At the optB88-vdW level, HfNi2Al5 (space group I4/mmm) (-4.5% biaxial strain in the (001) plane) shows an average volume per atom of 14 Å^3/atom. According to PBEsol, tetragonal EuPdRuGe2 (space group I-4m2) (remark: doubtful: the average over energy may be far from the value at the Fermi level itself, and can even change the other way) has a density of electronic states g(E) within roughly 0.2 eV on either side of the Fermi level of 1.050 states/eV per atom and a spin polarisation near the Fermi level of 63.22 %. According to PET-OMat-S (machine-learned potential), orthorhombic Pb4SSeTe2 (space group Imma) (Imma configuration, 46% heteroatomic pairs) has a relative energy vs. Cmmm ordering of -36.26 meV/atom. At the LDA level, monoclinic MoTe2 (molybdenum ditelluride) (space group C2/m) shows an average volume per atom of 25 Å^3/atom. Experiment gives MoTe2 (P63/mmc) a volume of 24.96 Å³/atom (diffraction). According to PBEsol, MnZn (space group P4/mmm) (spins parallel) has a calculated bandgap energy of 0.0 eV. According to r²SCAN, Ba3SrGe2O6 (space group P-3m1) has a CBM effective mass of 0.77 m_0. According to PET-OMat-S (machine-learned potential), tetragonal V5Mo2 (space group I4/mmm) has a bulk elastic modulus of 193 GPa. According to r²SCAN, V6RuCo (space group Pm-3) has a density of electronic states g(E) within roughly 0.2 eV on either side of the Fermi level of 0.771 states/eV per atom. At the LAK level, tetragonal TiMo2SiN2 (space group P4mm) shows a density of electronic states g(E) within roughly 0.2 eV on either side of the Fermi level of 0.825 states/eV per atom. According to mBEEF, orthorhombic Fr3NaBrCl3 (space group Amm2) has a photon energy at which the absorption coefficient reaches 10 μm⁻¹ of 6.029 eV, a 589 nm reflectivity of 5.608 %, a refractive index at a wavelength of 589 nm of 1.621, an optical extinction coefficient at a wavelength of 589 nm of 0.000, a refractive index at a wavelength of 193 nm of 1.949 and an optical extinction coefficient at a wavelength of 193 nm of 0.244. According to r²SCAN, Ta6Co5Cu (space group Immm) has a net spin moment of 0.8 μ_B/atom. At the MACE-MPA-0 (machine-learned potential) level, orthorhombic Rb2K2Zn2SnSi (space group Amm2) shows a G_VRH of 3.90 GPa, a polycrystalline Young's modulus (Hill) of 10.64 GPa, a Poisson's ratio (Voigt–Reuss–Hill average) of 0.365, a longitudinal wave speed cL in a polycrystal of 2.424 km s⁻¹, a transverse sound velocity vt of the polycrystalline aggregate of 1.118 km s⁻¹ and a Debye temperature derived from elastic moduli of 114.6 K. According to vdW-DF, In3PAs2 (space group P-3m1) (remark: doubtful) has a density of electronic states g(E) within roughly 0.2 eV on either side of the Fermi level of 0.587 states/eV per atom. According to AM05, hexagonal NbAuMg (space group P6_3/mmc) has an average volume per atom of 17 Å^3/atom. According to PET-OMat-S (machine-learned potential), Ru3CuPtNi7 (space group Pmmm) has a formation energy per atom of 0.2 eV per atom. At the PBEsol level, orthorhombic CuH2OCl (space group Pmma) shows a calculated density of 3.512 g cm⁻³, an average nearest-neighbour interatomic distance of 1.406 Å, a lattice parameter a of 5.641 Å, a lattice constant b of 4.120 Å, a length of lattice vector c of 4.760 Å and an average Cu-site bond length (2 nearest neighbors) of 1.994 Å. According to LDA, PtPd3Ga4 (space group R3) has a density of electronic states g(E) within roughly 0.2 eV on either side of the Fermi level of 0.246 states/eV per atom. According to r²SCAN, orthorhombic MoRuCoSi3 (space group Pmm2) has an average volume per atom of 15 Å^3/atom. At the r²SCAN level, trigonal TiSn2NbS8 (space group P3m1) shows a density of electronic states g(E) within roughly 0.4 eV on either side of the Fermi level of 0.258 states/eV per atom. According to DD-r²SCANH, rock-salt strontia (space group Fm-3m) ((110) biaxial strain, ε = +2%) has a calculated minimum direct energy gap of 5.979 eV. In the lab, unstrained SrO (NaCl structure, Fm-3m) shows a smallest direct gap of 5.79 eV (2 K, at X). At the PBEsol level, SrLi2O2 (space group I41/amd) shows an average volume per atom of 13 Å^3/atom. At the mBJ level, In6WO12 (space group R-3) (+3.6% shear strain between [1-100] and [0001]) (remark: doubtful) shows a directional harmonic mean hole mass ⟨1/mh*⟩⁻¹ of 2.496 m_0. At the WC level, Ti6GaSi (space group P-6m2) shows a 589 nm reflectivity of 59.30 %, a refractive index at a wavelength of 589 nm of 3.272, an optical extinction coefficient at a wavelength of 589 nm of 3.729, a refractive index at a wavelength of 193 nm of 1.484 and an optical extinction coefficient at a wavelength of 193 nm of 2.591. At the PBEsol level, AgCu2Sb4 (space group R-3m) shows an average volume per atom of 22 Å^3/atom. According to PBE0, monoclinic C4H6N6Se3 (space group C2/c) has a calculated bandgap energy of 2.8 eV. According to WC, rhombohedral SrPdBi2O6 (space group R3) has a calculated minimum direct energy gap of 1.020 eV. According to mBEEF, monoclinic Ti12FeCo3 (space group C2/m) ((001) biaxial strain, ε = -3%) has a calculated bandgap energy of 0.0 eV. At the optPBE-vdW level, TiWCo5IrAl4 (space group Pmmm) shows a net spin moment of 0.3 μ_B/atom. According to r²SCAN, tetragonal GdCoPb5 (space group P4/mmm) ((001) biaxial strain, ε = -1%) has an average volume per atom of 26 Å^3/atom. At the r²SCAN level, rhombohedral NaAl2TaO6 (space group R-3) shows a directional harmonic mean hole mass ⟨1/mh*⟩⁻¹ of 2.396 m_0. According to AM05, tetragonal MgLa2CoCu (space group P4/mmm) has a density of electronic states g(E) within roughly 0.2 eV on either side of the Fermi level of 0.669 states/eV per atom. At the r²SCAN+D3(BJ) level, triclinic C14H4S12 (space group P-1) shows a calculated minimum direct energy gap of 1.197 eV.